Calculated properties

MgHfPd2 (space group Fm-3m), point defect Ti_Hf, 1 of 8 replaced; DFT (r2SCAN); mean density of states in a window of roughly ±0.4 eV centred on EF 0.589 states/eV per atom
HfSSe (space group P1), point defect As_Se (site 1 of 5), 1 of 10 replaced; DFT (PBEsol) (remark: doubtful: it includes the strain energy of another functional's geometry); substitution energy E_sub 2.05 eV
Ir3S2 (space group R32); DFT (r2SCAN); mean density of states in a window of roughly ±0.4 eV centred on EF 0.657 states/eV per atom
rhombohedral LaFeO3; DFT (r2SCAN); atomic volume 12.2 Å³/atom; vs observed: LaFeO3 (Pnma): volume = 12.14 Å³/atom (275 K, diffraction)
Mg14YSc (space group P4/mmm); LDA+SOC; mean density of states in a window of roughly ±0.4 eV centred on EF 0.530 states/eV per atom
(010)-oriented SrCuBiSe3 surface (space group P21/m), t_film = 8.2 Å; HISS+SOC; calculated smallest direct gap 1.726 eV
Ba2PdAu3Ga4 (space group P-4m2), point defect V_Ga^{0} (site 1 of 3), vs. pure elements, 30 atoms/cell; DFT (PBEsol); formation energy 1.16 eV
(100)-oriented PdAu2Al6 surface (space group Immm), t_film = 4.2 Å; PET-OMat-S (machine-learned potential); surface energy 1.12 J m-2
Ti2SiAsTe2 (space group P-4m2); HSE06+D3(BJ) (remark: doubtful: it includes the strain energy of another functional's geometry); heat of formation -0.77 eV/atom
W3S4Te2 (space group Cm), point defect As_Te (site 1 of 2), 1 of 6 replaced; HSE06+D3(BJ); calculated widest band gap in the vicinity of the Fermi level 1.182 eV; calculated E_gap (HOMO-LUMO) 0.000 eV
LaSc3O6 (space group R3); MS0; calculated widest band gap in the vicinity of the Fermi level 5.000 eV; calculated E_gap (HOMO-LUMO) 5.000 eV
SbPTe3 (space group C2/m); rev-vdW-DF2; atomic volume 30.0 Å³/atom
WMoSSe3 (space group P2/m), Bi substituting for Se (site 3 of 3), 1 in 12; r2SCAN+D3(BJ) (remark: doubtful: the moment doesn't fit the electron count, so bands are partly filled on this k-mesh); total magnetic moment per cell 0.875 μ_B; largest local spin magnetic moment μ_spin 0.130 μ_B
In8P5As3 (space group P3m1), S substituting for P (site 5 of 5), 1 in 15; GAM (remark: doubtful: it includes the strain energy of another functional's geometry); substitution energy E_sub -0.13 eV
In8P3Sb5 (space group P4mm), point defect Si_P (site 1 of 3), 1 of 6 replaced; DFT (r2SCAN); mean density of states in a window of roughly ±0.4 eV centred on EF 0.374 states/eV per atom
(010)-oriented Fe5Ni6Cu surface (space group Cmmm), t_film = 5.3 Å; DFT (r2SCAN); magnetic moment per atom 1.67 μB per atom
BaCuSF, slab cut parallel to the (100) plane, thickness ~8 Å, Br replacing the outermost F atoms; DFT (PBEsol); average distance from each atom to its closest neighbor 2.482 angstrom; distance between the outermost atomic planes 8.459 angstrom; nearest-neighbour distance from a substitution site to the rest of the slab 3.095 angstrom
(100)-oriented CuIn2PSe2 surface (space group I-4m2), t_film = 8.2 Å; DFT (r2SCAN); EA 4.38 eV
Pd4Cu3In2 (space group C2/m), (001) surface, 15.9 Å film; OFR2; mean density of states in a window of roughly ±0.2 eV centred on EF 0.338 states/eV per atom
Mg3AuN (space group Pm-3m), point defect O_N, 1 of 8 replaced; hybrid DFT (HSE06) (remark: doubtful); substitution energy E_sub -3.29 eV
BaMg2As2O8 (space group R-3), point defect W_As, 1 of 8 replaced; DFT (r2SCAN); total magnetic moment per cell 0.978 μ_B
CdAlCl4 (space group P-1), two-dimensional (2D) nanosheet, thickness of 2 layers; rev-vdW-DF2 (remark: doubtful); reciprocal of the direction-averaged inverse hole effective mass 3.995 m0
Ta4Rh, (110) film, about 10 Å thick ({310} on the underlying cubic axes), with Nb for the outermost Ta; TASK; vacuum work function 3.22 eV
MgHf2Pd9 (space group P4/mmm), neutral Mg-on-Hf antisite, 24-atom cell; TASK; mean density of states in a window of roughly ±0.4 eV centred on EF 0.600 states/eV per atom
(0001)-oriented VIr3 surface (space group P63/mmc), t_film = 4.3 Å; MACE-MPA-0 (machine-learned potential); surface energy 2.55 J m-2
MgSn4ZnO6, point defect Mg_Sn^{0} (site 3 of 4) in a sheet, 36-atom supercell; DFT (LDA) (remark: doubtful); ionisation energy 4.97 eV
CrPO5 (space group Cc), point defect V_P^{0}, vs. pure elements, 28 atoms/cell; mBEEF (remark: doubtful: it includes the strain energy of another functional's geometry); formation energy 11.79 eV
Sn5S6Se4 (space group P3m1), neutral S-on-Se antisite (site 2 of 4), 45-atom cell, from the pure elements; rVV10; formation energy -0.35 eV
Pb4SnSe4Te (space group Cm), point defect Pb_Se^{0} (site 2 of 4), 30-atom supercell; DFT (r2SCAN); mean outward displacement of first-shell atoms from the defect site 0.051 angstrom; maximum host-atom displacement Δr_max 0.086 angstrom
Na3LuCl6 (space group R-3); DFT (PBEsol); heat of formation -2.03 eV/atom
TaVMo, slab cut parallel to the (100) plane, around 8 Å in thickness, indices relative to the ordered structure's axes; DFT (r2SCAN); mean density of states in a window of roughly ±0.2 eV centred on EF 0.822 states/eV per atom
(010)-oriented Ir5Pt surface (space group Cmmm), t_film = 5.8 Å; hybrid DFT (HSE06) (remark: doubtful: it includes the strain energy of another functional's geometry); surface energy 3.52 J m-2